Computed values

Crystal  Space group  Case  Theory  Remark  Theoretical band gap [eV]  expt.
trigonal AlAs₃Ga₂  P3m1  -  PBE+D3  -  0.94  -
tetragonal BaSn₂Zn₂  P4/nmm  (001) biaxial strain, ε = +2%  PBEsol  -  0.00  -
tetragonal H₅K₃Zn  I4/mcm  (001) biaxial strain, ε = +1.5%  PBEsol  -  3.53  -
tetragonal BiHf₂KO₆  P4/mmm  -  PBEsol  doubtful  2.12  -
tetragonal Fe₃MnNi₄  I4/mmm  [001] axis strained uniaxially by +0.5%  PBE  -  0.00  -
vacancy-ordered double perovskite cesium zirconium iodide  -  (001) biaxial strain, ε = -1.6%  PBE0@PBE  -  3.53  -
rhombohedral BaO₂Sr  R-3m  -  HSE06  -  0.00  -
orthorhombic HfO₈Ti₃  Cmmm  (010) biaxial strain, ε = +4.5%  WC  -  1.68  -
trigonal Ga₄SSe₃  P3m1  -  r²SCAN+rVV10  -  1.31  -
tetragonal Bi₂Pd  -  (001) biaxial strain, ε = -1.2%  PBEsol  -  0.00  unstrained Bi2Pd (I4/mmm): band gap = 0 eV (a metal, no gap)
hexagonal C₂HfSi  P6₃mc  -  PBEsol  -  1.01  -
trigonal Mg₂O₃Zn  P-3m1  -  GW (G0W0 from PBE)  -  5.05  -
orthorhombic As₄GaIn₃  Pmm2  -  r²SCAN+rVV10  -  0.21  In0.75Ga0.25As (alloy, F-43m): band gap = 0.57 eV (12 K, band-to-band photoluminescence peak)
InB5N3P3  Amm2  -  r²SCAN+D3(BJ)  -  0.66  -
orthorhombic tantalum(V) oxide (Ta₂O₅)  Pmm2  -  BLYP  -  2.12  Ta2O5 (phase not stated): band gap = 4.0 eV
GeSeSnTe  -  two-dimensional (2D) nanosheet, uniaxially strained in-plane by -0.8%, normal to a shortest lattice vector  PBE+D3(BJ)  -  0.84  -
Pt₃S₅Se  -  two-dimensional (2D) nanosheet  rSCAN  -  1.96  -
hexagonal S₃SeW₂  P-6m2  -  LDA  -  0.81  -
tetragonal Co₉NbTaTi  P4mm  -  PBE  -  0.00  -
trigonal Cr₃Mo₄N₈Ti  P3m1  under biaxial strain of -4.5% in the (0001) plane, other dimensions fixed  r²SCAN  -  0.00  -
tetragonal CaO₆Ru₂Sr  I-42m  [110] axis strained uniaxially by -1.5%  PBEsol  -  0.00  -
Zr5WN6  C2/m  -  PBE  -  0.00  -
orthorhombic O₄Sn₃Zn  Pmm2  Pmm2 atomic arrangement with 35% mixed pairs  r²SCAN+D3(BJ)-ATM  -  0.67  -
YScInN3  P3m1  +0.8% biaxial strain in the (10-10) plane  PBE0  -  2.90  -